{"compound": "RaCoAm2S5", "space_group": "No. 140", "method": "r²SCAN", "states at the Fermi level [per eV per atom]": 0.71}
{"compound": "Ni2PdTiO6", "space_group": "No. 146", "method": "r2SCAN+U", "magnetic moment [μB/atom]": 0.00}
{"compound": "SrCaPt2Zn", "space_group": "Imm2", "method": "r²SCAN", "field gradient Vzz (Sr) [×10²¹ V/m²]": -6.17, "field gradient's asymmetry (Sr)": 0.76, "quadrupole coupling size (Sr) [MHz]": 45.5, "highest NQR line (Sr) [MHz]": 7.21, "field gradient Vzz (Ca) [×10²¹ V/m²]": -2.44, "field gradient's asymmetry (Ca)": 0.98}
{"compound": "Sr3CoRu2O9", "space_group": "No. 164", "method": "r2SCAN+U", "energy above hull [meV/atom]": 0.0, "density [g/cm³]": 6.06}
{"compound": "Fe2VO3(PO4)", "space_group": "Cm", "method": "r2SCAN+U", "field gradient Vzz (P) [×10²¹ V/m²]": 2.91, "field gradient's asymmetry (P)": 0.01}
{"compound": "C8H14O6", "space_group": "P21", "method": "r2SCAN+rVV10", "hole mass (along b) [m_e]": 3.1, "hole mass (at 4° from [101]) [m_e]": 3.9, "hole mass (at 22° from a) [m_e]": 20}
{"compound": "K5CuAs2", "space_group": "No. 194", "method": "r2SCAN+rVV10", "theoretical band gap [eV]": 0.62}
{"compound": "CrZn3", "space_group": "No. 63", "method": "r²SCAN", "states at the Fermi level per eV per atom of its element (Cr 3d)": 0.62, "states at the Fermi level per eV per atom of its element (Zn 3d)": 0.009}
{"compound": "TiNi4Zn5", "space_group": "No. 123", "method": "r²SCAN", "largest spin moment within a sphere [μB]": 0.80}
{"compound": "Ra2VSi2O8", "space_group": "No. 100", "method": "r2SCAN+U", "mean Bader charge (Ra) [e]": 1.70, "mean Bader charge (V) [e]": 2.17, "mean Bader charge (Si) [e]": 3.31, "mean Bader charge (O) [e]": -1.52}
{"compound": "TiPd2Zn", "space_group": "I4/mmm", "method": "r²SCAN", "interband ε2 (0.5 eV)": 56, "interband ε2 (0.75 eV)": 36, "interband ε2 (1 eV)": 30, "interband ε2 (1.25 eV)": 30, "interband ε2 (1.5 eV)": 29, "interband ε2 (2 eV)": 24}
{"compound": "BaRhIn3Sn", "space_group": "No. 51", "method": "r²SCAN", "plasma frequency [eV]": 3.30, "rms Fermi velocity [×10⁵ m/s]": 5.95, "resistivity times mean free path [×10⁻¹⁶ Ω m²]": 27.9, "lowest plasma frequency [eV]": 3.00, "highest plasma frequency [eV]": 3.61, "resistivity times mean free path along best axis [×10⁻¹⁶ Ω m²]": 24.1}
{"compound": "SrCa2VCl8", "space_group": "No. 10", "method": "r2SCAN+U+rVV10", "energy above hull [meV/atom]": 50, "density [g/cm³]": 2.61}
{"compound": "La2Ni2Ge3", "space_group": "No. 63", "method": "r²SCAN", "mean interband ε2 from 800 to 2500 nm": 28}
{"compound": "Cs8I4Cl3F", "space_group": "R-3m", "method": "r2SCAN+rVV10", "energy above hull [meV/atom]": 73, "cohesive energy [eV/atom]": 3.13, "density [g/cm³]": 3.84, "formation energy with spin-orbit coupling [eV/atom]": -2.065}
{"compound": "Rb2SrThSe4", "space_group": "No. 10", "method": "HSE", "theoretical least direct gap [eV]": 2.75, "theoretical band gap with spin-orbit coupling [eV]": 2.67, "theoretical least direct gap with spin-orbit coupling [eV]": 2.67}
{"compound": "K2H2S", "space_group": "No. 139", "method": "HSE", "theoretical band gap [eV]": 4.55}
{"compound": "Cs6Au3H2Br", "space_group": "No. 12", "method": "r2SCAN+rVV10", "quadrupole coupling size (Br) [MHz]": 9.12, "highest NQR line (Br) [MHz]": 4.67}
{"compound": "CrSbO4 (chromium antimonate)", "space_group": "No. 119", "method": "r2SCAN+U", "quadrupole coupling size (Sb) [MHz]": 201, "highest NQR line (Sb) [MHz]": 60.2}
{"compound": "ZrAu6In", "space_group": "C2/m", "method": "r²SCAN", "interband ε2 (0.5 eV)": 43, "interband ε2 (0.75 eV)": 50, "interband ε2 (1 eV)": 48, "interband ε2 (1.25 eV)": 51, "interband ε2 (1.5 eV)": 45, "interband ε2 (2 eV)": 25}
{"compound": "Li2SrZrO4", "space_group": "No. 121", "method": "r²SCAN", "volume [Å³/atom]": 12.7}
{"compound": "Nb12ZnIn3", "space_group": "No. 47", "method": "r²SCAN", "permittivity at 633 nm (ε1)": -5.6, "permittivity at 633 nm (ε2)": 27}
{"compound": "TiMo2CoP4", "space_group": "P-3m1", "method": "r²SCAN", "mean Bader charge (Ti) [e]": 1.42, "mean Bader charge (Mo) [e]": 0.86, "mean Bader charge (Co) [e]": 0.19, "mean Bader charge (P) [e]": -0.84}
{"compound": "Tl5Cu14Se10", "space_group": "No. 12", "method": "r²SCAN", "formation energy [eV/atom]": -0.26}
{"compound": "C4H8CuF2N2O2", "space_group": "P21/c", "method": "r2SCAN+rVV10", "volume [Å³/atom]": 8.9, "experimental value": "volume = 9.68 Å³/atom (150 K, diffraction)"}
{"compound": "SrTiSi2O7", "space_group": "No. 63", "method": "r²SCAN", "electron density of states mass [m_e]": 7.4, "effective density of conduction states at 300 K [per cm³]": 5.1e+20, "distance to the next conduction band [eV]": 0.00, "hole mass [m_e]": 1.6, "hole density of states mass [m_e]": 4.9, "effective density of valence states at 300 K [per cm³]": 2.8e+20}
{"compound": "TaIrZn", "space_group": "No. 189", "method": "r²SCAN", "quadrupole coupling size (Zn) [MHz]": 9.80, "highest NQR line (Zn) [MHz]": 2.78}
{"compound": "α-scandium oxyhydroxide", "method": "r2SCAN shifted to the HSE06 gap", "refractive index at 589 nm (along a)": 1.84, "refractive index at 589 nm (along b)": 1.89, "refractive index at 589 nm (along c)": 1.86}
{"compound": "GaSnF4", "space_group": "C2/m", "method": "r²SCAN", "theoretical least direct gap with spin-orbit coupling [eV]": 3.90}
{"compound": "YSc2MgO", "space_group": "No. 123", "method": "r²SCAN", "permittivity at 633 nm (ε1)": 0.97, "permittivity at 633 nm (ε2)": 17}
{"compound": "NaLi2I2Br", "space_group": "No. 36", "method": "r2SCAN+rVV10", "quadrupole coupling size (Li) [MHz]": 0.027, "highest NQR line (Li) [MHz]": 0.013, "field gradient Vzz (I) [×10²¹ V/m²]": -3.04, "field gradient's asymmetry (I)": 0.06, "quadrupole coupling size (I) [MHz]": 50.6, "highest NQR line (I) [MHz]": 15.2}
{"compound": "Ti6CoRh5", "space_group": "Cmmm", "method": "r²SCAN", "nearest neighbours (Ti–Co) [Å]": 2.64, "nearest neighbours (Ti–Rh) [Å]": 2.64}